Formula; Symmetry; System; Theory; Remark; Result; observed
FeGa2Te4; P-42m; -3.6% uniaxial strain along [001], other dimensions held; DFT-PBEsol; not the ground state; lowest ω_opt(Γ) (< 0 if imaginary) 49.32 cm^-1; -
PbO2 (lead dioxide); I4/m; -; hybrid DFT (HSE06); without LO-TO splitting; highest optical phonon frequency at Γ 656 cm^-1; PbO2 (P42/mnm): highest zone-centre phonon = 653 cm⁻¹ (Raman)
TaMo4; I4/m; +3.6% biaxial strain in the (001) plane; DFT-PBEsol; -; lowest ω_opt(Γ) (< 0 if imaginary) 140.7 cm^-1; -
GaAl2P2N; Imm2; -; PET-OMat-S (machine-learned potential); -; ΘD (elastic) 540.5 K; -
Zr2S; P63/mmc; +1.5% uniaxial strain along [0001], other dimensions held; DFT (LDA); -; lowest ω_opt(Γ) (< 0 if imaginary) 75.51 cm^-1; -
InGaSSe; P3m1; +1.5% biaxial strain in the (0001) plane; r2SCAN+D3(BJ); -; "energy difference ΔE with respect to the unstrained lattice 3.508 meV atom⁻¹; average of the two in-plane principal stresses (tension taken as positive) 1.482 GPa"; -
Zn6SSe4Te; P3m1; -; DFT-PBEsol; -; bulk elastic modulus 63 GPa; -
ScKTe2; R3m; -; hybrid DFT (HSE06); -; calculated minimum direct band gap 2.009 eV; -